At the RPBE level, SnPbGe2 in P-4m2 shows a formation enthalpy of 0.12 eV per atom.
According to DFT (LDA), SrCu2O3 in Cmmm (P = 3 GPa) has a computed band gap of 0.00 eV.
At the GW (G0W0 from PBE) level, SrTiO3 in Amm2 shows a computed band gap of 3.42 eV. In the lab, SrTiO3 (perovskite) shows a band gap of 3.2 eV (n-type anode, band-gap light photon energy).
According to WC, AlSb has a formation enthalpy of -0.14 eV per atom. In experiments on it, the formation enthalpy is -12.44 kcal/mol (sphalerite, 298 K, extrapolated from 800 K with constant ΔCp, solid-electrolyte emf).
According to DFT-PBEsol, Mo2N in R-3m (-0.75% uniaxial strain along [0001]) has an a-axis lattice constant of 2.879 Å, a lattice parameter c of 14.65 Å, a density of 9.751 g/cc, a mean distance to the closest neighbouring atom of 2.123 Å, a minimum first-shell distance around Mo of 2.123 Å and a largest Mo–ligand distance in the first coordination shell of 2.123 Å. In the lab, unstrained Mo2N (cubic, Fm-3m) shows a density of 9.46 g/cm³ (298 K).
At the DFT-PBEsol level, TiGe2O6 in C2 (remark: doubtful) shows a hole conductivity effective mass (directional harmonic mean) of 3.963 mₑ and a ν_H of 0.202.
According to DFT-PBE, TiVO4 in Imm2 has a density of states N(E) averaged over approximately E_F ± 0.2 eV of 0.466 states/eV per atom, a spin polarisation near the Fermi level of 94.70 %, a largest single-site spin moment (m_max) of 0.978 Bohr magnetons and an energy relative to the I-4m2 phase of -0.83 meV per atom.
According to PET-OMat-S (machine-learned potential), Sr3ZnFe2O6 in P4/mmm has a modulus of rigidity (Hill average) of 53.96 GPa, an E_VRH of 135.5 GPa, an elastic modulus C11 of 195.4 GPa, an elastic modulus C12 of 108.6 GPa, an elastic modulus C13 of 30.10 GPa and an elastic modulus C33 of 141.1 GPa.
According to PBE+D3(BJ), AlB2N2P in Cm (ε_[001] = -1%, uniaxial) has a computed smallest direct gap of 1.836 eV.
According to DFT (LDA), AlPTe4 in I222 has a density of states N(E) averaged over approximately E_F ± 0.2 eV of 0.253 states/eV per atom.
According to DFT-PBE, CoB in Pnma (-2.4% uniaxial strain along [010]) (remark: doubtful) has a density of states N(E) averaged over approximately E_F ± 0.2 eV of 0.272 states/eV per atom.
According to r2SCAN+rVV10, double perovskite Ba2CoMoO6 has a density of states N(E) averaged over approximately E_F ± 0.2 eV of 0.476 states/eV per atom, a spin polarisation near the Fermi level of -100 % and a largest single-site spin moment (m_max) of 2.714 Bohr magnetons. When Ba2CoMoO6 (Fm-3m) is measured, the ordered moment is 2 μB (for Co, 4 K, neutron diffraction).
At the DFT-PBE level, Ni shows an elastic modulus C12 of 158.3 GPa, an elastic modulus C44 of 132.1 GPa, a largest single-site spin moment (m_max) of 0.714 Bohr magnetons, a ν_H of 0.290, a longitudinal wave speed c_L in a polycrystal of 6.065 km s⁻¹ and a speed of sound (shear waves, polycrystal) of 3.298 km s⁻¹. Experimentally, it has a C12 of 147.3 GPa (single crystal, 293 K, adiabatic), a C44 of 125 GPa (cubic, single crystal, 298 K), an ordered moment of 0.6 μB (for Ni, reduced to saturation at 0 K), a Poisson's ratio of 0.31 (polycrystal, 295 K), a longitudinal speed of sound of 5.63 km/s (polycrystal, 293 K) and a transverse speed of sound of 2.96 km/s (from measured elastic properties).
According to DFT-PBEsol, IrPtSi2 in Pmm2 has a formation enthalpy of -0.63 eV per atom.
According to DFT-r2SCAN, Li2CuIn in Fm-3m has a density of states N(E) averaged over approximately E_F ± 0.2 eV of 0.291 states/eV per atom and a mean Fermi speed of 11.05 10⁵ m/s.
At the DFT (LDA) level, CsNO in Amm2 shows a lowest optical-branch frequency at the BZ center (negative for an imaginary mode) of 129.3 1/cm.